Calculations on KAgSbCl6 in C2, monoclinic with HSE yield a volume of 32 Å³/atom.

With r²SCAN, we obtain for Ti3Si4C7 in R3m (-2% biaxial strain in the (10-10) plane) a volume of 11 Å³/atom.

Calculations on Sc5YN6 in P2/m with MACE-MPA-0 (machine-learned potential) yield a volume of 12 Å³/atom.

With TM, we obtain for TaRu3 in Pm-3m, cubic a volume of 15 Å³/atom.

Calculations on Pb5Si3 in P-43m with optB86b-vdW yield a volume of 34 Å³/atom.

Calculations on ordered Cd0.25Hg0.25Zn0.5S in P-42m, tetragonal with PET-OMAD-S (machine-learned potential) yield a volume of 22 Å³/atom.

With PET-OMat-S (machine-learned potential), we obtain for In4Al2NSb5 in Pm, monoclinic a volume of 30 Å³/atom.

With r²SCAN, we obtain for LiBaBO3 in C2/m, monoclinic a volume of 12 Å³/atom. In experiments on LiBaBO3 (P21/c), the volume is 12.51 Å³/atom (diffraction).